compound & symmetry & observed & method & remark & volume [Å³ per atom] \\
\hline
BiScSe₂Te & #160 & - & PBE+D3(BJ) & - & 27.2 \\
ZrO₂ & #137 & volume 11.16 Å³/atom (diffraction) & MACE-MPA-0+D3(BJ) (machine-learned potential) & - & 11.5 \\
CeFeSi & #129 & - & CHGNet 0.3.0 (machine-learned potential) & - & 18.0 \\
ReWMo₂P₄As₄ & #1 & - & PBEsol & - & 15.5 \\
marcasite-type OsP₂ & - & volume 14.45 Å³/atom (120 K, diffraction) & PBEsol & - & 14.6 \\
RuCoGa₂ & #123 & - & PBEsol & - & 12.5 \\
polar corundum GaFeO₃ & - & - & PBEsol & not the ground state & 10.0 \\
CdZrNi2In & Cmmm & - & LDA & - & 16.1 \\
VCo₂NiSi₂ & #11 & - & MACE-MPA-0 (machine-learned potential) & - & 11.5 \\
Nb₂CO₂Se & #4 & - & PBEsol & - & 15.1 \\
VNbO₄ & #109 & - & r²SCAN & - & 11.0 \\
HfTiO₄ & #141 & - & SevenNet-l3i5+D3(BJ) (machine-learned potential) & - & 12.1 \\
Ge4SSe3 & Pm & - & LDA & - & 21.1 \\
CsRbNa2Be2F8 & P3 & - & PBEsol & - & 17.0 \\
Ga4Al3InP8 & Pm & - & PBEsol & - & 20.8 \\
Al₃BAs₄ & #160 & - & PET-OMAD-S (machine-learned potential) & - & 20.6 \\